Relaxed structures from a DFT study of Nb on Ga's site in GaSb (F-43m)

They can include metastable forms and reference structures, such as a clean host or a free molecule. Learned potentials proposed many of the starting structures, and made any amorphous part.

A periodic cell (Ga26NbSb27, net moment 2 μB), relaxed in HSE06 with forces of up to 0.14 eV/Å left:
54
Lattice="9.157 0 -9.157 0 9.157 -9.157 9.157 9.157 0" pbc="T T T"
Sb 10.677 10.694 -16.797
Sb 13.718 13.722 -16.796
Sb 16.716 16.72 -16.717
Ga 12.212 9.192 -15.26
Ga 15.266 12.217 -15.263
Ga 9.166 6.09 -15.231
Sb 10.675 13.722 -13.752
Sb 10.692 7.647 -13.739
Sb 7.636 10.694 -13.732
Sb 13.735 10.702 -13.735
Sb 16.797 13.726 -13.72
Sb 13.734 16.801 -13.735
Ga 9.162 3.056 -12.202
Ga 6.106 6.106 -12.207
Ga 12.211 6.116 -12.209
Ga 9.158 9.156 -12.21
Ga 15.257 9.19 -12.211
Ga 12.207 12.217 -12.205
Sb 10.688 4.589 -10.686
Sb 7.632 7.634 -10.682
Sb 13.739 7.646 -10.689
Sb 4.585 10.693 -10.678
Sb 10.683 10.688 -10.684
Sb 16.784 10.709 -10.682
Sb 7.636 13.743 -10.68
Sb 13.75 13.725 -10.673
Sb 10.758 16.72 -10.749
Ga 12.202 3.051 -9.16
Ga 9.157 6.102 -9.156
Ga 6.106 9.156 -9.155
Ga 12.209 9.156 -9.156
Ga 9.159 12.209 -9.155
Nb 9.145 18.202 -9.168
Ga 6.109 3.056 -9.146
Ga 3.084 6.088 -9.142
Sb 7.628 4.588 -7.624
Sb 4.577 7.647 -7.62
Sb 10.682 7.633 -7.63
Sb 7.631 10.688 -7.628
Sb 13.728 10.692 -7.633
Sb 10.68 13.743 -7.631
Ga 6.089 0.027 -6.088
Ga 3.05 3.061 -6.103
Ga 9.158 3.05 -6.115
Ga 6.107 6.116 -6.099
Ga 12.209 6.104 -6.105
Ga 9.157 9.156 -6.101
Sb 4.579 4.588 -4.577
Sb 7.626 7.646 -4.57
Sb 10.678 10.692 -4.581
Ga 3.069 0.027 -3.065
Ga 9.155 6.086 -3.08
Ga 6.11 3.061 -3.049
Ga 6.076 6.085 -0.007

A periodic cell (Ga26NbSb27, charge -1, net moment 3 μB), relaxed in HSE06:
54
Lattice="9.157 0 -9.157 0 9.157 -9.157 9.157 9.157 0" pbc="T T T"
Ga 12.092 12.093 -18.268
Ga 15.238 15.24 -18.102
Sb 10.385 10.438 -17.095
Sb 13.66 13.64 -16.776
Sb 16.882 16.902 -16.835
Ga 12.086 9.268 -15.391
Ga 9.21 12.093 -15.388
Ga 9.135 6.138 -15.262
Ga 6.133 9.148 -15.26
Ga 15.28 12.216 -15.232
Ga 12.231 15.256 -15.249
Sb 13.694 10.671 -13.784
Sb 10.702 13.64 -13.822
Sb 10.707 7.67 -13.748
Sb 7.645 10.717 -13.73
Sb 16.816 13.733 -13.702
Sb 13.753 16.79 -13.72
Ga 6.128 6.107 -12.188
Ga 12.254 6.175 -12.188
Ga 3.058 9.15 -12.18
Ga 9.171 9.171 -12.211
Ga 12.244 12.216 -12.2
Ga 9.383 15.24 -12.238
Ga 9.164 3.038 -12.136
Ga 15.338 9.442 -12.143
Sb 10.731 4.614 -10.668
Sb 7.651 7.65 -10.667
Sb 4.595 10.718 -10.673
Sb 10.707 10.691 -10.668
Sb 13.769 13.732 -10.659
Sb 13.825 7.685 -10.641
Sb 7.684 13.796 -10.643
Sb 10.638 16.906 -10.586
Sb 17.066 10.613 -10.407
Ga 6.177 3.035 -9.155
Ga 3.053 6.138 -9.18
Ga 9.176 6.111 -9.141
Ga 6.111 9.171 -9.145
Ga 12.256 9.19 -9.114
Ga 9.203 12.229 -9.117
Sb 7.648 4.611 -7.59
Sb 10.707 7.649 -7.613
Sb 4.571 7.669 -7.611
Sb 7.655 10.691 -7.611
Sb 13.772 10.724 -7.596
Sb 10.709 13.78 -7.607
Ga 3.079 3.094 -6.08
Ga 6.132 6.173 -6.066
Ga 9.208 9.189 -6.06
Sb 4.607 4.633 -4.555
Sb 7.682 7.679 -4.494
Sb 10.722 10.725 -4.542
Ga 6.134 3.107 -3.031
Nb 7.758 7.722 -1.399

A periodic cell (Ga26NbSb27, charge +2), relaxed in HSE06 with forces of up to 0.15 eV/Å left:
54
Lattice="9.157 0 -9.157 0 9.157 -9.157 9.157 9.157 0" pbc="T T T"
Sb 10.595 10.645 -16.893
Sb 13.719 13.723 -16.775
Sb 16.702 16.735 -16.675
Sb 10.698 13.723 -13.754
Sb 10.691 7.648 -13.719
Sb 7.645 10.688 -13.705
Sb 13.728 10.73 -13.743
Sb 16.778 13.727 -13.718
Sb 13.736 16.776 -13.733
Ga 6.117 6.117 -12.192
Ga 9.162 9.151 -12.191
Ga 15.243 9.162 -12.227
Ga 12.194 12.211 -12.189
Sb 10.801 16.736 -10.759
Sb 10.682 4.605 -10.682
Sb 7.636 7.638 -10.677
Sb 13.729 7.651 -10.684
Sb 4.614 10.688 -10.675
Sb 10.681 10.684 -10.68
Sb 7.647 13.729 -10.671
Sb 13.748 13.728 -10.69
Sb 16.828 10.71 -10.627
Ga 9.156 6.115 -9.157
Ga 6.122 9.152 -9.151
Ga 12.193 9.151 -9.16
Ga 9.158 12.188 -9.155
Nb 9.115 18.132 -9.196
Ga 6.075 3.085 -9.092
Ga 3.103 6.067 -9.091
Sb 7.633 4.604 -7.63
Sb 4.596 7.648 -7.621
Sb 10.677 7.636 -7.637
Sb 7.633 10.683 -7.631
Sb 13.702 10.685 -7.637
Sb 10.672 13.72 -7.635
Ga 6.055 0.088 -6.051
Ga 3.051 3.067 -6.098
Ga 9.111 3.073 -6.091
Ga 6.101 6.111 -6.087
Ga 12.199 6.119 -6.117
Ga 9.153 9.15 -6.12
Ga 3.061 9.156 -6.096
Ga 6.125 12.212 -6.119
Ga 0.055 6.068 -6.048
Sb 4.577 4.584 -4.579
Sb 7.629 7.651 -4.584
Sb 10.67 10.684 -4.605
Ga 3.105 0.087 -3.1
Ga 0.053 3.081 -3.073
Ga 6.111 3.081 -3.053
Ga 3.069 6.112 -3.057
Ga 9.122 6.077 -3.094
Ga 3.074 3.078 -0.057
Ga 6.065 6.076 -0.043

A periodic cell (Ga26NbSb27, charge -4), relaxed in HSE06 with forces of up to 0.10 eV/Å left:
54
Lattice="9.157 0 -9.157 0 9.157 -9.157 9.157 9.157 0" pbc="T T T"
Ga 15.209 15.25 -18.203
Sb 10.387 10.785 -17.082
Sb 16.77 17.028 -17.008
Sb 13.786 13.667 -16.676
Ga 12.053 9.443 -15.414
Ga 18.078 15.34 -15.374
Ga 12.229 15.241 -15.238
Ga 15.205 18.218 -15.237
Ga 15.281 12.172 -15.06
Sb 10.594 7.716 -13.909
Sb 7.597 10.733 -13.803
Sb 13.801 10.448 -13.672
Sb 10.799 13.661 -13.68
Sb 13.822 16.649 -13.65
Sb 17.034 13.596 -13.618
Ga 12.119 6.196 -12.34
Ga 9.122 9.176 -12.257
Ga 12.239 18.209 -12.255
Ga 12.413 12.166 -12.186
Ga 15.301 15.003 -12.172
Ga 9.277 15.242 -12.25
Sb 16.092 11.314 -11.386
Sb 10.68 4.639 -10.76
Sb 13.671 7.537 -10.672
Sb 7.578 7.624 -10.736
Sb 4.513 10.731 -10.711
Sb 10.681 10.704 -10.724
Sb 7.605 13.803 -10.705
Sb 10.465 17.027 -10.686
Sb 13.857 13.594 -10.437
Nb 17.606 9.791 -9.861
Ga 12.1 15.334 -9.385
Ga 9.126 6.105 -9.188
Ga 6.061 9.175 -9.187
Ga 12.2 9.158 -9.176
Ga 9.128 12.219 -9.183
Ga 12.183 3.168 -9.109
Ga 6.859 2.242 -8.555
Sb 4.406 7.718 -7.715
Sb 10.599 13.87 -7.711
Sb 7.553 4.645 -7.629
Sb 10.68 7.609 -7.637
Sb 7.592 10.703 -7.627
Sb 13.669 10.664 -7.549
Ga 5.971 6.199 -6.189
Ga 12.129 12.312 -6.178
Ga 9.203 3.171 -6.13
Ga 9.141 9.153 -6.113
Sb 4.532 4.625 -4.622
Sb 7.656 7.523 -4.641
Sb 10.772 10.65 -4.639
Ga 6.079 3.085 -3.076
Ga 0.605 2.231 -2.295
Ga 6.873 8.48 -2.292

A periodic cell (Ga26NbSb27, charge -3, net moment 1 μB), relaxed in HSE06 with forces of up to 0.11 eV/Å left:
54
Lattice="9.157 0 -9.157 0 9.157 -9.157 9.157 9.157 0" pbc="T T T"
Ga 12.134 12.136 -18.25
Ga 15.349 15.34 -18.139
Sb 10.403 10.449 -17.102
Sb 17.051 17.129 -16.881
Sb 13.759 13.721 -16.805
Ga 12.112 9.291 -15.361
Ga 9.224 12.104 -15.37
Ga 12.249 15.249 -15.255
Ga 18.222 15.337 -15.317
Ga 15.287 18.269 -15.302
Ga 15.273 12.208 -15.221
Sb 10.7 7.647 -13.769
Sb 7.62 10.705 -13.754
Sb 10.705 13.678 -13.782
Sb 13.775 10.621 -13.711
Sb 16.829 13.731 -13.71
Sb 13.74 16.803 -13.713
Ga 6.112 6.087 -12.195
Ga 12.237 6.178 -12.178
Ga 9.169 9.168 -12.233
Ga 12.26 12.196 -12.211
Ga 6.142 12.252 -12.192
Ga 9.334 15.27 -12.178
Ga 12.16 18.271 -12.158
Ga 15.396 9.325 -12.073
Ga 18.266 12.149 -12.11
Sb 10.719 4.588 -10.692
Sb 7.647 7.64 -10.672
Sb 4.578 10.718 -10.695
Sb 10.703 10.686 -10.669
Sb 7.707 13.738 -10.674
Sb 13.747 7.693 -10.619
Sb 13.757 13.719 -10.639
Sb 10.55 17.002 -10.493
Sb 17.158 10.556 -10.305
Ga 15.351 12.141 -9.189
Ga 12.164 15.318 -9.223
Ga 9.175 6.084 -9.143
Ga 6.092 9.171 -9.148
Ga 12.235 9.182 -9.114
Ga 9.198 12.226 -9.129
Sb 7.628 4.583 -7.601
Sb 4.555 7.649 -7.613
Sb 10.702 7.637 -7.61
Sb 7.658 10.688 -7.614
Sb 13.752 10.731 -7.598
Sb 10.688 13.795 -7.614
Ga 3.059 3.105 -6.081
Ga 6.141 6.166 -6.077
Ga 9.2 9.172 -6.065
Sb 4.604 4.634 -4.552
Sb 7.711 7.656 -4.546
Sb 10.703 10.726 -4.54
Nb 7.662 7.692 -1.439

A periodic cell (Ga26NbSb27, charge -2, net moment 4 μB), relaxed in HSE06:
54
Lattice="9.157 0 -9.157 0 9.157 -9.157 9.157 9.157 0" pbc="T T T"
Ga 12.09 12.099 -18.269
Ga 15.234 15.243 -18.099
Sb 10.403 10.44 -17.075
Sb 13.661 13.65 -16.779
Sb 16.896 16.91 -16.843
Ga 12.107 9.27 -15.371
Ga 9.207 12.099 -15.387
Ga 6.134 9.141 -15.272
Ga 18.286 15.291 -15.276
Ga 15.278 12.221 -15.237
Ga 12.225 15.258 -15.25
Sb 13.718 10.679 -13.762
Sb 10.694 13.651 -13.816
Sb 10.709 7.659 -13.749
Sb 7.634 10.721 -13.739
Sb 16.819 13.735 -13.703
Sb 13.751 16.795 -13.72
Ga 6.124 6.106 -12.192
Ga 12.262 6.167 -12.184
Ga 3.045 9.144 -12.18
Ga 9.174 9.178 -12.222
Ga 12.24 12.221 -12.203
Ga 6.154 12.27 -12.166
Ga 9.374 15.243 -12.241
Ga 9.142 3.018 -12.132
Ga 15.368 9.46 -12.112
Sb 10.723 4.609 -10.679
Sb 7.65 7.658 -10.671
Sb 4.583 10.721 -10.682
Sb 10.711 10.695 -10.668
Sb 13.77 13.734 -10.656
Sb 13.827 7.688 -10.648
Sb 7.682 13.834 -10.634
Sb 10.631 16.908 -10.577
Sb 17.114 10.588 -10.357
Ga 6.185 3.017 -9.174
Ga 12.199 15.291 -9.185
Ga 9.175 6.109 -9.146
Ga 6.101 9.177 -9.144
Ga 12.258 9.184 -9.121
Ga 9.182 12.229 -9.14
Sb 7.642 4.609 -7.599
Sb 4.573 7.659 -7.609
Sb 10.705 7.652 -7.618
Sb 7.655 10.695 -7.61
Sb 13.772 10.73 -7.601
Sb 10.702 13.77 -7.614
Ga 3.073 3.089 -6.086
Ga 6.139 6.165 -6.059
Ga 9.201 9.182 -6.064
Sb 4.61 4.62 -4.554
Sb 7.673 7.688 -4.495
Sb 10.716 10.73 -4.545
Nb 7.75 7.69 -1.409

A periodic cell (Ga26NbSb27, charge -2, net moment 2 μB), relaxed in HSE06 with forces of up to 0.12 eV/Å left:
54
Lattice="9.157 0 -9.157 0 9.157 -9.157 9.157 9.157 0" pbc="T T T"
Ga 12.09 12.092 -18.268
Ga 15.193 15.275 -18.123
Sb 10.39 10.428 -17.089
Sb 16.885 16.914 -16.883
Sb 13.679 13.621 -16.769
Ga 12.122 9.31 -15.357
Ga 9.208 12.094 -15.39
Ga 9.122 6.16 -15.284
Ga 15.293 18.291 -15.285
Ga 15.284 12.194 -15.21
Ga 12.238 15.232 -15.244
Sb 10.709 7.671 -13.76
Sb 10.717 13.616 -13.805
Sb 13.781 10.625 -13.699
Sb 7.638 10.715 -13.736
Sb 16.82 13.745 -13.716
Sb 13.746 16.796 -13.727
Ga 9.371 15.264 -12.278
Ga 6.121 6.106 -12.197
Ga 12.232 6.17 -12.184
Ga 9.173 9.171 -12.216
Ga 12.27 12.191 -12.194
Ga 6.147 12.272 -12.174
Ga 12.19 18.292 -12.175
Ga 9.133 3.026 -12.14
Ga 15.416 9.363 -12.053
Sb 10.717 4.596 -10.684
Sb 7.652 7.645 -10.668
Sb 4.589 10.715 -10.679
Sb 10.696 10.7 -10.661
Sb 13.757 13.746 -10.656
Sb 7.676 13.838 -10.652
Sb 13.749 7.67 -10.603
Sb 10.585 16.918 -10.584
Sb 17.168 10.638 -10.309
Ga 6.176 3.022 -9.188
Ga 3.032 6.162 -9.195
Ga 9.177 6.097 -9.141
Ga 6.107 9.171 -9.145
Ga 12.235 9.194 -9.097
Ga 9.189 12.261 -9.13
Sb 7.632 4.596 -7.603
Sb 10.711 7.635 -7.604
Sb 4.563 7.672 -7.608
Sb 7.661 10.698 -7.621
Sb 13.769 10.735 -7.601
Sb 10.714 13.786 -7.604
Ga 3.091 3.103 -6.069
Ga 6.138 6.173 -6.082
Ga 9.221 9.192 -6.076
Sb 7.727 7.659 -4.555
Sb 4.617 4.646 -4.545
Sb 10.719 10.735 -4.545
Nb 7.695 7.752 -1.463

A periodic cell (Ga26NbSb27, charge +1, net moment 1 μB), relaxed in DD-RSH-CAM:
54
Lattice="9.157 0 -9.157 0 9.157 -9.157 9.157 9.157 0" pbc="T T T"
Sb 10.617 10.689 -16.86
Sb 13.697 13.709 -16.785
Sb 16.672 16.706 -16.706
Ga 12.204 9.182 -15.264
Sb 10.684 7.65 -13.737
Sb 7.645 10.688 -13.715
Sb 13.731 10.722 -13.737
Sb 10.692 13.724 -13.744
Sb 16.778 13.727 -13.727
Sb 13.737 16.78 -13.738
Ga 6.116 6.113 -12.2
Ga 9.161 9.152 -12.195
Ga 15.26 9.182 -12.207
Ga 12.202 12.216 -12.19
Sb 10.811 16.719 -10.757
Sb 10.688 4.606 -10.69
Sb 7.634 7.635 -10.676
Sb 13.732 7.648 -10.687
Sb 4.604 10.697 -10.675
Sb 10.683 10.685 -10.679
Sb 7.637 13.734 -10.669
Sb 13.763 13.72 -10.684
Sb 16.83 10.729 -10.638
Ga 9.157 6.109 -9.155
Ga 6.113 9.155 -9.153
Ga 12.202 9.154 -9.157
Ga 9.159 12.198 -9.154
Nb 9.129 18.127 -9.181
Ga 6.104 3.071 -9.116
Ga 3.113 6.068 -9.119
Sb 7.63 4.605 -7.618
Sb 10.679 7.635 -7.634
Sb 4.587 7.651 -7.617
Sb 7.632 10.685 -7.631
Sb 13.714 10.694 -7.637
Sb 10.681 13.731 -7.638
Ga 6.068 0.066 -6.068
Ga 3.051 3.067 -6.098
Ga 9.133 3.066 -6.095
Ga 0.03 6.078 -6.071
Ga 6.103 6.121 -6.084
Ga 12.199 6.111 -6.112
Ga 9.153 9.151 -6.113
Ga 6.112 12.214 -6.12
Sb 4.58 4.585 -4.577
Sb 7.634 7.651 -4.567
Sb 10.673 10.687 -4.598
Ga 3.1 0.07 -3.092
Ga 0.037 3.078 -3.069
Ga 6.115 3.07 -3.054
Ga 3.062 6.121 -3.064
Ga 9.139 6.081 -3.076
Ga 3.042 3.054 -0.033
Ga 6.044 6.06 -0.023

A periodic cell (Ga26NbSb27, net moment 2 μB), relaxed in DD-RSH-CAM:
54
Lattice="9.157 0 -9.157 0 9.157 -9.157 9.157 9.157 0" pbc="T T T"
Sb 10.674 10.693 -16.801
Sb 13.717 13.721 -16.79
Sb 16.706 16.714 -16.707
Ga 12.213 9.194 -15.259
Ga 9.169 6.086 -15.227
Sb 10.682 13.723 -13.753
Sb 10.692 7.649 -13.738
Sb 7.636 10.695 -13.73
Sb 13.734 10.711 -13.736
Sb 16.79 13.727 -13.719
Sb 13.735 16.795 -13.735
Ga 9.163 3.06 -12.204
Ga 6.108 6.109 -12.204
Ga 12.213 6.117 -12.211
Ga 9.157 9.156 -12.209
Ga 15.255 9.191 -12.213
Ga 12.204 12.216 -12.202
Sb 10.768 16.714 -10.758
Sb 10.689 4.591 -10.687
Sb 7.633 7.635 -10.68
Sb 13.739 7.647 -10.689
Sb 4.588 10.695 -10.678
Sb 10.682 10.686 -10.682
Sb 16.786 10.71 -10.68
Sb 7.637 13.742 -10.679
Sb 13.751 13.726 -10.679
Ga 12.203 3.053 -9.162
Ga 9.157 6.103 -9.156
Ga 6.106 9.156 -9.155
Ga 12.208 9.156 -9.156
Ga 9.158 12.208 -9.155
Nb 9.144 18.184 -9.168
Ga 6.106 3.06 -9.144
Ga 3.088 6.085 -9.139
Sb 7.628 4.591 -7.623
Sb 4.579 7.648 -7.619
Sb 10.68 7.634 -7.632
Sb 7.633 10.686 -7.63
Sb 13.726 10.693 -7.633
Sb 10.679 13.742 -7.632
Ga 6.084 0.031 -6.083
Ga 3.05 3.063 -6.103
Ga 9.157 3.053 -6.113
Ga 6.105 6.117 -6.097
Ga 12.207 6.107 -6.107
Ga 9.158 9.156 -6.103
Ga 6.112 12.217 -6.109
Sb 4.579 4.587 -4.577
Sb 7.626 7.647 -4.571
Sb 10.678 10.693 -4.582
Ga 3.074 0.031 -3.07
Ga 9.154 6.082 -3.084
Ga 6.11 3.064 -3.05
Ga 6.071 6.081 -0.009

A periodic cell (Ga26NbSb27, charge -1, net moment 3 μB), relaxed in DD-RSH-CAM:
54
Lattice="9.157 0 -9.157 0 9.157 -9.157 9.157 9.157 0" pbc="T T T"
Ga 12.076 12.075 -18.269
Ga 15.236 15.237 -18.088
Sb 10.353 10.401 -17.128
Sb 13.648 13.628 -16.779
Sb 16.894 16.917 -16.838
Ga 12.072 9.268 -15.406
Ga 9.21 12.076 -15.403
Ga 9.136 6.14 -15.262
Ga 6.133 9.153 -15.257
Ga 15.278 12.217 -15.231
Ga 12.23 15.253 -15.249
Sb 13.683 10.667 -13.794
Sb 10.699 13.629 -13.831
Sb 10.71 7.67 -13.747
Sb 7.647 10.721 -13.725
Sb 16.814 13.732 -13.701
Sb 13.753 16.785 -13.72
Ga 6.129 6.107 -12.187
Ga 12.26 6.179 -12.185
Ga 3.062 9.154 -12.18
Ga 9.172 9.171 -12.211
Ga 12.244 12.217 -12.202
Ga 9.398 15.24 -12.238
Ga 9.165 3.038 -12.134
Ga 15.337 9.456 -12.144
Sb 10.735 4.615 -10.668
Sb 7.654 7.65 -10.666
Sb 4.599 10.721 -10.671
Sb 10.707 10.693 -10.67
Sb 13.77 13.731 -10.661
Sb 13.835 7.688 -10.637
Sb 7.687 13.806 -10.639
Sb 10.636 16.925 -10.572
Sb 17.077 10.606 -10.395
Ga 6.179 3.035 -9.153
Ga 3.054 6.14 -9.179
Ga 9.178 6.109 -9.141
Ga 6.111 9.171 -9.145
Ga 12.256 9.192 -9.114
Ga 9.203 12.229 -9.117
Sb 7.65 4.613 -7.587
Sb 10.707 7.647 -7.612
Sb 4.573 7.669 -7.608
Sb 7.653 10.692 -7.61
Sb 13.77 10.726 -7.595
Sb 10.71 13.779 -7.606
Ga 3.081 3.097 -6.079
Ga 6.135 6.177 -6.06
Ga 9.208 9.191 -6.06
Sb 4.607 4.634 -4.555
Sb 7.686 7.683 -4.485
Sb 10.723 10.727 -4.544
Ga 6.137 3.115 -3.028
Nb 7.756 7.72 -1.403

A periodic cell (Ga26NbSb27, charge +2), relaxed in DD-RSH-CAM:
54
Lattice="9.157 0 -9.157 0 9.157 -9.157 9.157 9.157 0" pbc="T T T"
Sb 10.591 10.641 -16.898
Sb 13.717 13.723 -16.77
Sb 16.696 16.73 -16.665
Ga 12.219 9.162 -15.252
Sb 10.704 13.723 -13.757
Sb 10.691 7.65 -13.72
Sb 7.647 10.688 -13.702
Sb 13.728 10.742 -13.743
Sb 16.771 13.726 -13.715
Sb 13.736 16.773 -13.734
Ga 6.117 6.12 -12.193
Ga 9.162 9.149 -12.189
Ga 15.241 9.166 -12.229
Ga 12.192 12.213 -12.187
Sb 10.81 16.731 -10.766
Sb 10.684 4.608 -10.683
Sb 7.636 7.636 -10.676
Sb 13.73 7.651 -10.684
Sb 4.617 10.689 -10.674
Sb 10.681 10.683 -10.68
Sb 7.65 13.732 -10.668
Sb 13.752 13.726 -10.696
Sb 16.829 10.712 -10.625
Ga 9.156 6.116 -9.157
Ga 12.191 9.149 -9.161
Ga 6.123 9.15 -9.151
Ga 9.158 12.187 -9.155
Nb 9.111 18.115 -9.2
Ga 6.072 3.087 -9.091
Ga 3.109 6.062 -9.092
Sb 7.633 4.607 -7.628
Sb 4.595 7.65 -7.621
Sb 10.677 7.634 -7.637
Sb 7.634 10.682 -7.632
Sb 13.698 10.684 -7.638
Sb 10.67 13.721 -7.638
Ga 3.049 3.071 -6.099
Ga 9.114 3.073 -6.091
Ga 6.098 6.113 -6.085
Ga 12.2 6.121 -6.117
Ga 9.152 9.148 -6.122
Ga 6.127 12.213 -6.122
Ga 6.051 0.092 -6.046
Ga 0.054 6.064 -6.043
Sb 4.578 4.582 -4.579
Sb 7.63 7.65 -4.582
Sb 10.669 10.683 -4.609
Ga 3.11 0.091 -3.105
Ga 0.054 3.082 -3.074
Ga 6.113 3.085 -3.051
Ga 3.071 6.114 -3.06
Ga 9.125 6.075 -3.096
Ga 3.074 3.078 -0.056
Ga 6.062 6.074 -0.041

A periodic cell (Ga26NbSb27, charge -4), relaxed in DD-RSH-CAM:
54
Lattice="9.157 0 -9.157 0 9.157 -9.157 9.157 9.157 0" pbc="T T T"
Ga 15.205 15.249 -18.198
Sb 10.371 10.793 -17.097
Sb 16.769 17.042 -17.018
Sb 13.796 13.656 -16.656
Ga 12.048 9.458 -15.418
Ga 18.065 15.34 -15.375
Ga 12.228 15.242 -15.239
Ga 15.198 18.215 -15.235
Ga 15.293 12.161 -15.032
Sb 10.591 7.72 -13.923
Sb 7.597 10.733 -13.807
Sb 13.82 10.41 -13.653
Sb 10.818 13.65 -13.671
Sb 17.072 13.571 -13.595
Sb 13.834 16.626 -13.638
Ga 12.115 6.202 -12.353
Ga 9.123 9.175 -12.261
Ga 9.283 15.242 -12.253
Ga 12.242 18.206 -12.26
Ga 12.441 12.154 -12.174
Ga 15.316 14.972 -12.158
Sb 16.083 11.319 -11.395
Sb 10.678 4.648 -10.768
Sb 13.663 7.536 -10.675
Sb 7.572 7.628 -10.742
Sb 4.51 10.732 -10.711
Sb 10.677 10.71 -10.73
Sb 7.604 13.81 -10.707
Sb 10.455 17.041 -10.686
Sb 13.879 13.57 -10.4
Nb 17.608 9.787 -9.859
Ga 12.099 15.334 -9.398
Ga 9.121 6.112 -9.193
Ga 6.057 9.174 -9.185
Ga 12.194 9.163 -9.182
Ga 9.126 12.223 -9.185
Ga 12.184 3.175 -9.109
Ga 6.852 2.249 -8.556
Sb 4.392 7.722 -7.718
Sb 10.593 13.882 -7.716
Sb 7.546 4.655 -7.632
Sb 10.679 7.612 -7.638
Sb 7.586 10.71 -7.63
Sb 13.659 10.668 -7.548
Ga 5.958 6.204 -6.192
Ga 12.123 12.327 -6.182
Ga 9.202 3.177 -6.129
Ga 9.135 9.158 -6.119
Sb 4.536 4.622 -4.617
Sb 7.654 7.521 -4.649
Sb 10.773 10.654 -4.648
Ga 6.082 3.082 -3.073
Ga 0.604 2.237 -2.301
Ga 6.868 8.479 -2.297

A periodic cell (Ga26NbSb27, charge -3, net moment 1 μB), relaxed in DD-RSH-CAM:
54
Lattice="9.157 0 -9.157 0 9.157 -9.157 9.157 9.157 0" pbc="T T T"
Ga 12.126 12.126 -18.251
Ga 15.35 15.338 -18.125
Sb 10.386 10.429 -17.12
Sb 17.051 17.13 -16.886
Sb 13.749 13.713 -16.805
Ga 12.104 9.29 -15.37
Ga 9.223 12.095 -15.379
Ga 12.248 15.25 -15.255
Ga 18.221 15.334 -15.318
Ga 15.283 18.269 -15.299
Ga 15.274 12.209 -15.222
Sb 10.697 7.648 -13.77
Sb 7.622 10.704 -13.753
Sb 10.706 13.669 -13.791
Sb 13.767 10.622 -13.719
Sb 16.828 13.73 -13.708
Sb 13.739 16.799 -13.709
Ga 6.115 6.09 -12.194
Ga 12.24 6.182 -12.176
Ga 9.168 9.167 -12.232
Ga 12.259 12.197 -12.21
Ga 6.145 12.255 -12.19
Ga 9.35 15.269 -12.181
Ga 12.159 18.278 -12.163
Ga 15.397 9.342 -12.074
Ga 18.268 12.144 -12.114
Sb 10.718 4.588 -10.691
Sb 7.649 7.64 -10.669
Sb 4.58 10.717 -10.694
Sb 10.699 10.688 -10.67
Sb 7.708 13.75 -10.672
Sb 13.762 7.694 -10.618
Sb 13.76 13.722 -10.643
Sb 10.555 17.007 -10.486
Sb 17.158 10.553 -10.299
Ga 15.346 12.141 -9.185
Ga 12.164 15.312 -9.218
Ga 9.176 6.086 -9.144
Ga 6.095 9.172 -9.149
Ga 12.234 9.182 -9.115
Ga 9.195 12.227 -9.128
Sb 7.63 4.586 -7.602
Sb 10.7 7.638 -7.609
Sb 4.557 7.652 -7.616
Sb 7.657 10.687 -7.612
Sb 13.747 10.73 -7.596
Sb 10.687 13.788 -7.609
Ga 3.067 3.112 -6.079
Ga 6.141 6.168 -6.075
Ga 9.198 9.173 -6.062
Sb 10.708 10.732 -4.551
Sb 4.608 4.638 -4.546
Sb 7.707 7.658 -4.534
Nb 7.672 7.694 -1.439

A periodic cell (Ga26NbSb27, charge -2, net moment 4 μB), relaxed in DD-RSH-CAM with forces of up to 0.11 eV/Å left:
54
Lattice="9.157 0 -9.157 0 9.157 -9.157 9.157 9.157 0" pbc="T T T"
Ga 12.07 12.081 -18.259
Ga 15.241 15.248 -18.083
Sb 10.372 10.395 -17.107
Sb 16.923 16.939 -16.862
Sb 13.653 13.642 -16.786
Ga 12.094 9.278 -15.384
Ga 9.217 12.081 -15.407
Ga 6.143 9.14 -15.277
Ga 18.281 15.297 -15.283
Ga 15.275 12.222 -15.235
Ga 12.226 15.254 -15.249
Sb 10.711 7.661 -13.756
Sb 13.712 10.671 -13.767
Sb 10.686 13.643 -13.823
Sb 7.638 10.727 -13.743
Sb 16.824 13.733 -13.701
Sb 13.75 16.799 -13.721
Ga 6.125 6.105 -12.192
Ga 12.265 6.172 -12.184
Ga 3.041 9.143 -12.172
Ga 9.174 9.178 -12.226
Ga 12.241 12.222 -12.206
Ga 6.159 12.271 -12.161
Ga 9.391 15.248 -12.233
Ga 9.136 3.011 -12.119
Ga 15.374 9.476 -12.107
Sb 10.728 4.607 -10.68
Sb 7.65 7.66 -10.67
Sb 13.842 7.688 -10.65
Sb 4.579 10.727 -10.679
Sb 10.712 10.696 -10.67
Sb 13.771 13.732 -10.651
Sb 7.682 13.849 -10.634
Sb 10.613 16.938 -10.549
Sb 17.135 10.565 -10.337
Ga 6.197 3.01 -9.18
Ga 12.192 15.297 -9.19
Ga 9.175 6.105 -9.146
Ga 6.097 9.178 -9.144
Ga 12.262 9.182 -9.125
Ga 9.177 12.232 -9.145
Sb 7.642 4.606 -7.595
Sb 4.566 7.661 -7.607
Sb 10.705 7.651 -7.618
Sb 7.654 10.696 -7.609
Sb 13.776 10.731 -7.603
Sb 10.7 13.772 -7.616
Ga 3.072 3.089 -6.087
Ga 6.139 6.17 -6.056
Ga 9.197 9.181 -6.06
Sb 4.612 4.618 -4.552
Sb 7.671 7.688 -4.48
Sb 10.713 10.731 -4.54
Nb 7.749 7.69 -1.409
